First-principles data

B3LYP gives Cd$_{3}$ZnTe$_{2}$Se$_{2}$ [Cmm2] (-0.75% strain applied along the [010] axis) a calculated minimum direct energy gap of 1.920 eV.
HSE06@PBE gives a two-dimensional crystal of ordered W$_{0.5}$Mo$_{0.5}$O$_{3}$ (in-plane ε$_{xx}$ = ε$_{yy}$ = +1.5%) a calculated minimum direct energy gap of 4.349 eV.
HSE06 gives Ba$_{2}$LaSbO$_{6}$ [C2/m] a calculated minimum direct energy gap of 5.757 eV.
GLLB-SC gives alpha-aluminium trifluoride (+0.75% shear deformation between [1-100] and [11-20]) a calculated minimum direct energy gap of 13.52 eV. Measurements on unstrained AlF3 (R-3c) find a band gap of 11.0 eV (approximate value).
PBE0@PBE predicts that GeSi$_{2}$N$_{4}$ [P2$_{1}$/m] (+0.8% strain applied along the [001] axis) has a calculated minimum direct energy gap of 5.815 eV.
PBE predicts that chromium sesquioxide (Cr$_{2}$O$_{3}$) [R-3c] (P = 5 GPa) has a calculated minimum direct energy gap of 1.631 eV. Measurements on Cr2O3 (corundum, R-3c) find a smallest direct gap of 3.2 eV (film, 300 K, UV-Vis-IR absorption).
SCAN gives In$_{2}$GaAlN$_{4}$ [P3m1] (P = 9 GPa) a calculated minimum direct energy gap of 1.024 eV.
HSE06@PBE gives ordered Ba0.5Sr0.5HfO3 [P4/mmm] (shear strain of +1.2% between the [110] and [001] directions) a calculated minimum direct energy gap of 5.638 eV.
HSE03 predicts that AlNO$_{4}$ [P6$_{3}$mc] has a calculated minimum direct energy gap of 6.088 eV.
HSE06@PBE predicts that indium monochloride (InCl) [Cmcm] (-2.4% strain applied along the [010] axis) has a calculated minimum direct energy gap of 1.529 eV.
r²SCAN predicts that ordered In$_{0.75}$Ga$_{0.25}$N [P3m1] (in the In$_{3}$ScN$_{4}$ lattice) has a calculated minimum direct energy gap of 0.163 eV.
GW (G₀W₀@LDA) predicts that hydrogen chloride (HCl) [I4mm] (P = 3 GPa) has a calculated minimum direct energy gap of 8.244 eV.
HSE06@PBE gives fluorite cadmium difluoride a calculated minimum direct energy gap of 5.642 eV. In experiments on CdF2 (Fm-3m), the smallest direct gap is 8.7 eV.
GFN1-xTB (tight binding) predicts that wurtzite boron nitride (-2.4% strain applied along the [1-100] axis) has a calculated minimum direct energy gap of 9.446 eV. When BN (hexagonal layered, P63/mmc) is measured, the smallest direct gap is 6.36 eV (film, 300 K, photocurrent excitation spectroscopy).
GW (G₀W₀@PBE) predicts that B4 magnesium monoxide (in the ZnO lattice) has a calculated minimum direct energy gap of 5.895 eV. In the lab, unstrained MgO (Fm-3m) shows a band gap of 7.7 eV (direct, optical).
r²SCAN0 predicts that 2H-aluminum monophosphide has a calculated minimum direct energy gap of 4.147 eV. Measurements on AlP (phase not stated) find a smallest direct gap of 3.62 eV (77 K).
PBEsol predicts that TiSO$_{5}$ [Pnma] (+4.5% shear deformation between [100] and [001]) has a calculated minimum direct energy gap of 2.099 eV.
rSCAN gives ordered Mg$_{0.5}$Zn$_{0.5}$O [P3m1] (-1.5% isotropic strain within the (0001) plane) a calculated minimum direct energy gap of 2.331 eV. Experimentally, Mg0.5Zn0.5O (alloy, P63mc) has a band gap of 4.5 eV (film).
HSE06 predicts that YSc2AlN4 [I4/mmm] (at 6 GPa) has a calculated minimum direct energy gap of 1.327 eV.
HSE06@PBE gives RbBe$_{2}$BO$_{3}$F$_{2}$ [R32] (in the CsBe$_{2}$BO$_{3}$F$_{2}$ lattice) a calculated minimum direct energy gap of 7.442 eV. In experiments on unstrained RbBe2BO3F2 (R32), the optical gap is 8.18 eV (UV absorption edge).
PBE0@PBE gives YBi$_{2}$O$_{4}$Cl [P4/mmm] (+2.25% isotropic strain within the (110) plane) a calculated minimum direct energy gap of 3.515 eV.
PBE0 predicts that TiSi$_{3}$O$_{8}$ [C2] has a calculated minimum direct energy gap of 6.994 eV.
GW (G₀W₀@PBE) predicts that Li2PbHfSe4 [Pmm2] (at 3 GPa) has a calculated minimum direct energy gap of 1.091 eV.
PBE predicts that GeSi3 [R3m] has a calculated minimum direct energy gap of 1.135 eV.
GW (G₀W₀@LDA) predicts that K2Te [Fm-3m] (at 4 GPa) has a calculated minimum direct energy gap of 4.157 eV.
PBE gives PbMg$_{3}$Se$_{2}$Te$_{2}$ [Pm] a calculated minimum direct energy gap of 1.815 eV.
GFN1-xTB (tight binding) gives GeSi4C5 [I-4] (on the lattice of SnSi4C5) a calculated minimum direct energy gap of 2.479 eV.
GW (G₀W₀@PBE) gives ZrGeSi$_{2}$O$_{8}$ [C2/m] a calculated minimum direct energy gap of 5.003 eV.
HSE06@PBE predicts that Mg$_{3}$Y$_{2}$As$_{4}$ [P-43m] has a calculated minimum direct energy gap of 2.385 eV.
HSE06 gives Ga4AlP2As3 [R3m] (+1% biaxial strain in the (0001) plane) a calculated minimum direct energy gap of 1.848 eV.
PBE predicts that Si2N2O [Cmc21] (-2% uniaxial strain along [100]) has a calculated minimum direct energy gap of 5.473 eV.
HSE06@PBE predicts that Cd$_{3}$Se$_{2}$Te [P6$_{3}$mc] has a calculated minimum direct energy gap of 0.822 eV.